Calculated properties

Compound & Space group & System & Functional & Result & expt. \\
\hline
B-type Nd2O3 & C2/m & - & r²SCAN+U & atomic volume 16 Å³ per atom & Nd2O3 (P321): volume 15.35 Å³/atom (diffraction) \\
intermetallic Ta$_{2}$Be$_{17}$ & R$\bar{3}$m & - & DFT-r2SCAN & atomic volume 9 Å³ per atom & - \\
CsDyS$_{2}$ (cesium dysprosium sulfide) & P6$_{3}$/mmc & (0001) surface & r²SCAN+rVV10 & specific surface energy 0.6 J m-2 & - \\
Ga$_{38}$As$_{33}$ (gallium arsenide) & P$\bar{4}$m2 & - & r²SCAN+rVV10 & E$_{f}$ -0.4 eV atom⁻¹ & - \\
intermetallic Ho$_{8}$Mg$_{5}$Ni$_{6}$ & P4/mbm & - & DFT-r2SCAN & E$_{f}$ -0.3 eV atom⁻¹ & - \\
La$_{2}$TaVO$_{6}$ (lanthanum tantalum vanadium oxide) & P2$_{1}$/c & - & DFT-r2SCAN & magnetization M 0.2 Bohr magnetons per atom & - \\
Ca$_{2}$Mn$_{2}$O$_{5}$ (calcium manganese oxide) & Pbam & - & r²SCAN+U & magnetization M 0.0 Bohr magnetons per atom & - \\
Tm2Ni2O7 & Fd-3m & - & r²SCAN+U & shear modulus μ 126 GPa; Young's modulus 317 GPa & - \\